## SnZrBr6 (C2/m, #12), ultrathin sheet, 2-layer
HSE06+D3 results
⟨dNN⟩: 2.664 Å
separation of the outermost nuclei along the surface normal: 9.751 Å
mean interlayer spacing ⟨d⟩: 6.015 Å

## Li6NCl3(11-20) surface (P-3m1, #164), thickness t = 7.2 Å
r2SCAN+D3(BJ) results
IP: 3.61 eV

## La2Cu3Ga4Al (P-4m2, #115), neutral copper vacancy (4-fold site), 30-site supercell
HSEsol results
D(E) averaged from about 0.4 eV below to about 0.4 eV above EF: 0.387 states/eV per atom

## KNa2P(100) surface (Pmmn, #59), thickness t = 14.7 Å
TASK results
IP: 2.82 eV

## Hf2RuSi2 (C2/m), neutral Hf vacancy (16-fold site), 30-atom cell
HSE results
D(E) averaged from about 0.4 eV below to about 0.4 eV above EF: 0.375 states/eV per atom

## HfZrS2Te2, ultrathin sheet
optB88-vdW results
IP: 5.11 eV

## Y4GaAsS2 (P2/m), neutral Ga-on-S antisite (site 1 of 2), 32-atom cell, from the pure elements
PET-OMat-S (machine-learned potential) results
defect formation enthalpy ΔHf: 3.48 eV

## Na2TiNi2S4 (C2/m, #12)
r²SCAN results
ΔHf: -1.10 eV atom⁻¹

## double perovskite MgLa2IrO6(010) surface, thickness t = 5.6 Å
HISS results
maximum local spin moment: 0.586 Bohr magnetons

## TaMo4S10 (Cm, #8), neutral sulfur vacancy (site 7 of 10), 30-site supercell
TASK results
D(E) averaged from about 0.4 eV below to about 0.4 eV above EF: 0.150 states/eV per atom

## Zn2Si2As3P (C2, #5)
HSE results
calculated bandgap: 1.84 eV

## HfSTe (P3m1), sheet, 3 layers
HSE12s results
calculated bandgap: 0.35 eV

## Ag3Sn (Cmcm)
SG4 results
remark: doubtful: it includes the strain energy of another functional's geometry
ΔHf: -0.01 eV atom⁻¹
measured: Ag3Sn (Pmmn): formation enthalpy -18.8 kJ/mol (extrapolated from measurements at 327 to 427 K, at 298 K, by electromotive force measurements)

## GaScAlN2P (Cm)
revM06 results
calculated bandgap: 3.28 eV

## Au2BrI (P4_2cm, #101), ultrathin sheet, layer number N = 1
TASK results
remark: doubtful
conduction band minimum below the vacuum level: 2.52 eV

## Rb2NaCrF6 (Fm-3m), (110) surface, 8.9 Å film
r2SCAN+rVV10 results
IP: 5.31 eV